First-principles data

| compound | space group | system | method | remark | highest zone-center phonon frequency [cm-1] | lab value |
|---|---|---|---|---|---|---|
| Sc2GaN3 | P-3m1 | biaxially strained by -1% in the (0001) plane | PBEsol | without LO-TO splitting | 663 | - |
| wurtzite ZnS | P63mc | +1.6% uniaxial strain along [11-20] | LDA | without LO-TO splitting | 364 | unstrained ZnS (F-43m): highest zone-centre phonon 276.9 cm⁻¹ (inelastic neutron scattering at room temperature) |
| Zn4SnSe5 | I4/mmm | - | PET-OMat-S (machine-learned potential) | without LO-TO splitting | 173 | - |
| WHfCN | P4/mmm | - | SevenNet-l3i5 (machine-learned potential) | without LO-TO splitting | 512 | - |
| GaAlAsSb | I212121 | - | PBEsol | without LO-TO splitting | 350 | - |
| ordered AlSb0.5As0.5 | P3m1 | at the lattice parameters of Ga2SbAs | PBE+D3(BJ) | without LO-TO splitting | 361 | - |
| niobium disulphide | - | 2D sheet, both in-plane lattice constants changed by +3% | GFN1-xTB (tight binding) | without LO-TO splitting | 312 | - |
| NiSi | Pmmn | at 8 GPa | PBE | without LO-TO splitting | 425 | NiSi (Pnma): highest zone-centre phonon 398 cm⁻¹ (film, Raman scattering at room temperature) |
| PbZnSe2 | P3m1 | - | PET-MAD-S 1.6 (machine-learned potential) | doubtful: it relaxed to a cell whose proportions differ from the given one's by over 8%; without LO-TO splitting | 217 | - |
| AgIn | Pm-3m | - | r²SCAN | without LO-TO splitting | 98 | - |
| K2CuAs | Cmcm | biaxially strained by -1.5% in the (001) plane | PET-OMAD-S (machine-learned potential) | without LO-TO splitting | 279 | - |
| ordered Sc0.5Al0.5N | P4/mmm | biaxially strained by -2% in the (001) plane | PBE | without LO-TO splitting | 602 | - |
| LiGa2 | P6/mmm | - | PBE | without LO-TO splitting | 254 | - |
| MoSSe | P63mc | biaxially strained by +2.4% in the (0001) plane | LDA | without LO-TO splitting | 433 | MoSSe (Janus 2H-type monolayer, P3m1): highest zone-centre phonon 441 cm⁻¹ (monolayer, 298 K, Raman) |
| MgBi | P-6m2 | +2% biaxial strain in (0001), no Poisson relaxation | r²SCAN | doubtful: it relaxed to a cell whose proportions differ from the given one's by over 8%; without LO-TO splitting | 172 | - |
| RbAgS | P4/nmm | - | PET-MAD-S 1.6 (machine-learned potential) | without LO-TO splitting | 211 | - |